DFT results

InGa5P3As3 (Pm), -4.5% uniaxial strain along [100], other dimensions held
functional: DFT (PBEsol)
reciprocal of the direction-averaged inverse hole effective mass: 0.174 m₀
strain energy per atom: 20.81 meV atom⁻¹
axial stress under uniaxial loading (tensile positive): -6.730 GPa

tetragonal Ge2 Hf1 Nb1 O8 (I-4m2, no. 119)
functional: MACE-MPA-0 (machine-learned potential)
formation energy per atom: -2.5 eV/atom

Nb2Mo2S5Se3, sheet, +3% biaxial strain in its plane
functional: PW91
work function φ: 6.0 eV

HfSnSi2O8 (I-4m2)
functional: HSE06 hybrid DFT
computed energy band gap: 4.4 eV

B32 LiAl
functional: TPSS
atomic volume: 16 Å3/atom

hexagonal Mn6 Sn6 Y1 (P6/mmm, no. 191), +2.4% [0001] uniaxial strain, lateral dimensions fixed
functional: PW91
electronic density of states near the Fermi level (within about 0.4 eV): 0.622 states/eV per atom
spin polarization near the Fermi level: -19.39 %
largest single-site spin moment (m_max): 2.408 μ_B
lab value: unstrained Mn6 Sn6 Y1 (P6/mmm): ordered moment 1.95 μB (single crystal, for Mn, 1.5 K, single-crystal neutron diffraction)

InBN2 (R3m)
functional: PET-OMat-S (machine-learned potential)
formation energy per atom: 0.1 eV/atom

Nb2W2MoS10, sheet
functional: HSE06 hybrid DFT
computed energy band gap: 0.0 eV